Computed values

At the r2SCAN+D3(BJ) level, cubic spinel CdIn2O4 shows a computed Eg^dir of 1.668 eV.
According to SCAN, CsHBrI (Pm, monoclinic) (remark: doubtful: it includes the strain energy of another functional's geometry) has an E_f of -1.13 eV atom⁻¹.
According to PBEsol on HSE06 bands with spin–orbit coupling, Zn3S2Te (P3m1, trigonal) has an electron mobility averaged over all directions at 300 K of 456.4 cm²/Vs, a μn (⊥ c, T = 300 K) of 445.1 cm²/Vs, a c-axis component of the electron mobility tensor at 300 K of 479.0 cm²/Vs, a mean μe in the strained plane at 300 K of 445.1 cm²/Vs, a 300 K electron mobility, perpendicular to the plane of strain of 479.0 cm²/Vs and a hole mobility at 300 K averaged over x, y and z of 105.7 cm²/Vs.
At the MACE-MPA-0 (machine-learned potential) level, L12 Pt3Sn (remark: without LO-TO splitting) shows a maximum zone-center phonon frequency (no LO-TO splitting) of 160 1/cm.
According to r2SCAN-L, Na3BiS4 (I-43m, cubic) has a V/N of 23.1 A^3/atom.
According to HLE16, CdB2GeO6 (R-3, rhombohedral) has an average high-frequency dielectric constant of 3.059, a directionally averaged long-wavelength refractive index of 1.749 and a double refraction (ne − no) of -0.140.
According to DFT (r2SCAN), Y2HfAs3 (P-3m1) has a phonon contribution to the basal-plane electrical resistivity at 300 K of 22.32 μΩ-cm, a phonon resistivity ρph parallel to c at T = 300 K of 40.06 μΩ-cm, a λe-ph of 0.265 and a conduction-electron mean free path at 300 K of 9.501 nm.
At the SOGGA level, TaWAl (Fmm2) shows a DOS near EF (about ±0.2 eV) of 0.460 states/eV per atom.
According to hybrid DFT (HSE06), B5P3Sb2 (R3m) (+3% biaxial strain in the (0001) plane) has a computed energy band gap of 0.91 eV.
According to DFT (LDA), AlBN2 (Pmc2_1, orthorhombic) (P = 2 GPa) has a computed energy band gap of 4.09 eV.
According to PBEsol+SOC, CuAu2In (P4/mmm, tetragonal) has a DOS near EF (about ±0.2 eV) of 0.294 states/eV per atom.
At the hybrid DFT (HSE06) level, BaSrFe2C6 (Fm-3m) (remark: doubtful) shows a lowest ω_opt(Γ) (< 0 if imaginary) of 90.23 1/cm.
At the MACE-MPA-0 (machine-learned potential) level, Al6N2P2SbAs (P1, triclinic) (remark: without LO-TO splitting) shows a maximum zone-center phonon frequency (no LO-TO splitting) of 585 1/cm.
According to hybrid DFT (HSE06), TiIr4 (I4/m) has a computed energy band gap of 0.00 eV.
According to PET-OMat-S (machine-learned potential), α-Mg2C3 has a V/N of 12.9 A^3/atom.
At the DFT (PBEsol) level, In2PtAg (P4/mmm, tetragonal) shows a bulk modulus B0 of 112 GPa.
According to DFT (r2SCAN), RuRh3 (Pmmm, orthorhombic) has a density of 12.46 g/cm^3, an average nearest-neighbor distance of 2.658 Å, a unit cell dimension a of 2.679 Å, a b of 3.800 Å, a unit-cell edge length c of 5.364 Å and an average Rh-site bond length (12 nearest neighbors) of 2.685 Å.
At the DFT (r2SCAN) level, BeMgCd2Te4 (P-42m) (+1.6% biaxial strain in the (001) plane) shows a lowest ω_opt(Γ) (< 0 if imaginary) of 40.06 1/cm, an average high-frequency dielectric constant of 6.728 and a directionally averaged long-wavelength refractive index of 2.594.
At the LDA+U level, Cs2CuPbF6 (Fm-3m, cubic) shows a magnetic moment of 0.10 μ_B/atom.
At the DFT (r2SCAN) level, CaPd2AsP3 (Imm2, orthorhombic) (biaxial ε∥ = -1.2%, (001) plane) shows a lowest ω_opt(Γ) (< 0 if imaginary) of 47.86 1/cm.
At the hybrid DFT (HSE06) level, AgCu2AsTe4 (I-42m) (-0.8% biaxial strain in the (001) plane) shows an E(ε) − E(0) of 0.651 meV per atom and a half-trace of the in-plane stress tensor (compression negative) of -0.463 GPa.
At the DFT (PBEsol) level, TiAl3 (P63/mmc) shows a computed energy band gap of 0.00 eV. Measurements on TiAl3 (phase not stated) find a band gap of 0 eV (metallic, no gap).
According to revPBE0+SOC, Ga2PSb (R3m) (+2.4% biaxial strain in the (0001) plane) has a computed energy band gap of 0.58 eV.
At the DFT (r2SCAN) level, InSnF5 (Immm, orthorhombic) (biaxial ε∥ = +1.5%, (001) plane) shows a strain perpendicular to the (001) plane of -0.369 %.
At the Stillinger-Weber (force field) level, CdHg5S2Se4 (P1, triclinic) (biaxial ε∥ = -1%, (001) plane) (remark: without LO-TO splitting) shows a maximum zone-center phonon frequency (no LO-TO splitting) of 348 1/cm.
At the MACE-MPA-0 (machine-learned potential) level, Sc2SnO5 (Cmc2_1, orthorhombic) (remark: without LO-TO splitting) shows a maximum zone-center phonon frequency (no LO-TO splitting) of 648 1/cm.
According to MACE-MPA-0 (machine-learned potential), K3AgO2 (Ibam, orthorhombic) has a V/N of 21.8 A^3/atom. Experimentally, K3AgO2 (P212121) has a volume of 21.24 Å³/atom (diffraction).
According to PET-OMat-S (machine-learned potential), Ti2VSi3 (Amm2, orthorhombic) has a lowest ω_opt(Γ) (< 0 if imaginary) of 148.3 1/cm.
At the HSEsol level, Sc5C3N (P6_3mc, hexagonal) shows a computed Eg^dir of 0.585 eV.
At the HISS level, Rh2Ga2Ge (P-3m1, trigonal) shows a computed energy band gap of 0.00 eV.
At the BEEF-vdW level, CsCaP (P4/nmm) (+1% biaxial strain in the (001) plane) shows an E(ε) − E(0) of 0.899 meV per atom and a half-trace of the in-plane stress tensor (compression negative) of 0.407 GPa.
At the PBEsol on HSE06 bands with spin–orbit coupling level, BeO (P4_2/mnm, tetragonal) (biaxial ε∥ = -2%, (110) plane) shows an electron mobility averaged over all directions at 300 K of 435.8 cm²/Vs, a mean μe in the strained plane at 300 K of 446.8 cm²/Vs and a 300 K electron mobility, perpendicular to the plane of strain of 413.7 cm²/Vs.